First-principles data

compound; space group; system; theory; remark; result; measured
AlBP2; P3m1; +1% uniaxial strain along [11-20]; DFT (r2SCAN); -; mean lateral strain ε_lat -0.165 %; -
AgZnGaS3; Cm; -; rev-vdW-DF2; -; electron effective mass 0.14 mₑ; -
AgHg2Cu3; P-3m1; -; hybrid DFT (HSE06); without LO-TO splitting; maximum zone-center phonon frequency (no LO-TO splitting) 160 cm^-1; -
α-AgGaO2; R-3m; -1% biaxial strain in the (0001) plane; DFT (r2SCAN); -; strain perpendicular to the (0001) plane 0.355 %; -
La4Ti3O12; R-3; +2.4% biaxial strain in the (11-20) plane; HISS; -; computed minimum direct band gap 5.289 eV; La4Ti3O12 (R-3): optical gap = 3.9 eV (at an unstated temperature, from a diffuse-reflectance Tauc plot, on a powder)
SrAlSnH; P3m1; -; PBEsol on HSE06 bands + spin-orbit coupling; doubtful; mobility of holes in the c direction at 300 K 176.5 cm²/Vs; -
NbTiN; P31m; -; DFT (r2SCAN); -; computed VBM–CBM gap 0.00 eV; -
Rh2ZnIn; P4/mmm; -2% biaxial strain in the (110) plane; DFT (PBEsol); -; lowest optical-branch frequency at the BZ center (negative for an imaginary mode) 127.3 cm^-1; -
beta-Sn; I41/amd; -; optB86b-vdW; without LO-TO splitting; maximum zone-center phonon frequency (no LO-TO splitting) 129 cm^-1; highest zone-centre phonon = 132.5 cm⁻¹ (β-Sn, Γ5 mode, neutron scattering)
Ni2GaSi; P4/mmm; -; DFT (PBEsol); -; K_0 177 GPa; -
Ba4PbO5; I4; -; DFT (r2SCAN); -; "a 8.592 Å; unit-cell parameter c 5.590 Å; ρ 6.732 g/cc; ⟨d_NN⟩ 2.587 Å; minimum distance from Pb to its nearest neighbors 2.150 Å; longest center-to-vertex distance in the Pb coordination polyhedron 2.150 Å"; -
CsRbAuBi; Ama2; -; DFT (r2SCAN); doubtful; hole eff. mass (directional harmonic avg.) 1.566 mₑ; -